Calculated properties

Crystal, Space group, System, experiment, Functional, Result
tetragonal SrHfO3, I4/mcm, "Br substituting for O (6-fold site), 1 in 18", -, r2SCAN, a-axis length 5.752 Å; lattice constant c 8.666 Å; ⟨d⟩ from the doped site to its 2 NNs 2.559 Å; relative change in mean atomic volume 4.820 %
GaAl7N7As, Pm, -, -, r2SCAN, a-axis length 5.164 Å; cell parameter along the b axis 3.216 Å; lattice constant c 11.24 Å
Sn2OF5, C2/m, -, "a = 9.16, b = 6.643, c = 8.339 Å (293 K, diffraction structure refinement, on the paper's own axes)", r2SCAN, a-axis length 9.185 Å; cell parameter along the b axis 6.685 Å; lattice constant c 8.331 Å
Bi2Sb2STe5, Cm, -, -, r2SCAN+D3(BJ), a-axis length 7.419 Å; cell parameter along the b axis 4.280 Å; lattice constant c 20.41 Å